Within GGA-PBEsol, orthorhombic rubidium ferrate (Rb2FeO4) (space group Cmcm) (spins antiparallel between neighbouring (001) planes) is found to have a magnetic moment per atom of 0.00 Bohr magnetons per atom.

Within r2SCAN+D3(BJ), tetragonal carbon disulfide (CS2) (space group P42/mnm) is found to have an atomic volume of 26.9 Å3/atom.

Within WC, monoclinic In5Te6 (space group C2/m) ((010) plane strained biaxially by -4.5%) is found to have a DOS within ~0.4 eV of E_F of 0.300 states/eV per atom.

hexagonal plutonium trifluoride (PuF3) (space group P63/mmc) (uniaxial strain ε = +2.4% along [11-20]) was studied in mBEEF, where its max. atomic spin moment m_s equals 5.049 Bohr magnetons.

Within GGA-PBEsol, tetragonal Lu3PtAu2 (space group P4/mmm) is found to have a computed band gap of 0.00 eV.

When unstrained AgInS2 (chalcopyrite, I-42d) is measured, the band gap is 1.9 eV (direct, at unspecified low temperature, electroreflectance). Within PBE0-1/3, chalcopyrite silver indium sulfide ((001) plane strained biaxially by +2.25%) is found to have a computed minimum direct band gap of 2.775 eV.

Within evGW@r2SCAN, Ti3PtS8 (space group R-3m) (+1.5% biaxial strain in the (0001) plane) is found to have a computed minimum direct band gap of 1.379 eV.

rhombohedral TiMoCN (space group R3m) (3 GPa) was studied in r²SCAN, where its volumetric strain equals -0.948 %.

Experimentally, ScP (Fm-3m) has a volume of 18.74 Å³/atom (diffraction). Within CHGNet 0.3.0 (machine-learned potential), ScP (space group P-6m2) is found to have an atomic volume of 19.9 Å3/atom.

Experimentally, C6H5NO2 (P-1) at ambient pressure has a volume of 9.83 Å³/atom (293 K, diffraction). triclinic C6H5NO2 (space group P-1) (1 GPa) was studied in r2SCAN+D3(BJ) (remark: doubtful: two programs disagree under rVV10), where its atomic volume equals 8.7 Å3/atom.

rhombohedral Te3P4 (space group R-3m) was studied in r2SCAN+D3(BJ), where its atomic volume equals 22.3 Å3/atom.

Within MS-B86bl, trigonal ordered Mg0.125Cd0.5Zn0.375Se (space group P3m1) (remark: doubtful: it includes the strain energy of another functional's geometry) is found to have a ΔE_f of -0.66 eV atom⁻¹.

In the lab, unstrained ZnO (phase not stated) shows a band gap of 3.2 eV (near room temperature). rhombohedral zinc oxide (ZnO) (space group R3m) (biaxially strained by -3% in the (10-10) plane, cell otherwise fixed) was studied in HSE, where its computed band gap equals 2.52 eV.

trigonal ordered Mg0.5Hg0.5S0.25Se0.75 (space group P3m1) was studied in PET-MAD-S 1.6 (machine-learned potential), where its atomic volume equals 27.2 Å3/atom.

As measured, In2O3 (Ia-3) has a band gap of 2.7 eV. orthorhombic indium(III) oxide (In2O3) (space group Pnma) was studied in HSE, where its computed band gap equals 1.68 eV.

Within r2SCAN+SOC, orthorhombic BaIrO2 (space group Cmcm) (biaxially strained by +2% in the (010) plane, cell otherwise fixed) is found to have a DOS within ~0.2 eV of E_F of 0.419 states/eV per atom and a mean biaxial stress (tension positive) of 3.662 GPa.

Within AM05, cubic InGe (space group F-43m) (remark: without LO-TO splitting) is found to have a highest-frequency Γ mode without LO–TO splitting of 166 cm-1.

Within HSE06@PBE, rhombohedral ordered Hg0.5Mg0.5S (space group R3m) is found to have a computed band gap of 1.71 eV.

tetragonal Fe2WCSn (space group P4/mmm) was studied in r2SCAN+rVV10, where its atomic volume equals 13.0 Å3/atom.

Ga7As3Bi4 (space group R3m) (on the lattice of Al7As3Bi4) was studied in GGA-PBEsol, where its computed band gap equals 0.00 eV.

Within GGA-PBEsol, tetragonal Sc4RuCo (space group P4/mmm) ((001) plane strained biaxially by +0.5%) is found to have a unit-cell parameter a of 3.164 Å, a c lattice constant of 11.34 Å, a density of 4.968 g cm⁻³, a ⟨d_NN⟩ of 2.693 Å, a d_min(Ru–first shell) of 2.708 Å and a maximum distance from Ru to its first-shell neighbors of 2.708 Å.

Within BEEF-vdW, monoclinic Zr2TaC2 (space group C2/c) is found to have an atomic volume of 14.8 Å3/atom.

Within PET-MAD-S 1.6+D3(BJ) (machine-learned potential), orthorhombic ordered Sr2AsCl0.5Br0.5 (space group Imma) is found to have an atomic volume of 30.9 Å3/atom.

monoclinic Cu2SiS3 (biaxially strained by +3% in the (001) plane, cell otherwise fixed) was studied in PET-OMat-S+D3(BJ) (machine-learned potential), where its ΔE vs. the undeformed cell equals 19.04 meV/atom and its mean biaxial stress (tension positive) equals 5.560 GPa.

Within r²SCAN, hexagonal Hf3Ti3CoSb2 (space group P-62m) is found to have an atomic volume of 19.0 Å3/atom.

Within GGA-PBEsol, trigonal HfRh2P2 (space group P-3m1) is found to have a ΔE_f of -1.03 eV atom⁻¹.

monoclinic MnRhCl6 (space group C2) (spin-parallel state) was studied in rev-vdW-DF2, where its max. atomic spin moment m_s equals 3.650 Bohr magnetons.

tetragonal Sr2PdCd (space group P4/mmm) was studied in PET-MAD-S 1.6 (machine-learned potential), where its stiffness matrix element C44 equals 17.35 GPa, its ν (Hill average) equals 0.302, its longitudinal wave speed c_L in a polycrystal equals 3.212 km s⁻¹, its transverse acoustic velocity v_T in polycrystalline form equals 1.710 km s⁻¹ and its Debye temperature from elastic constants equals 185.6 K.

Within r²SCAN, rhombohedral Mg3HgZn3O7 (space group R3m) is found to have an atomic volume of 12.5 Å3/atom.

Within GGA-PBEsol, RbOsF6 (space group R-3m) is found to have a computed band gap of 1.19 eV.

Ti2Ag (space group Cmcm) was studied in HISS (remark: doubtful: it includes the strain energy of another functional's geometry), where its configurational energy (I4/mmm ordering taken as zero) equals 72.93 meV/atom.

Within PET-OMat-S (machine-learned potential), rhombohedral Y2Cr3Al (space group R-3m) is found to have a ΔE_f of 0.14 eV atom⁻¹.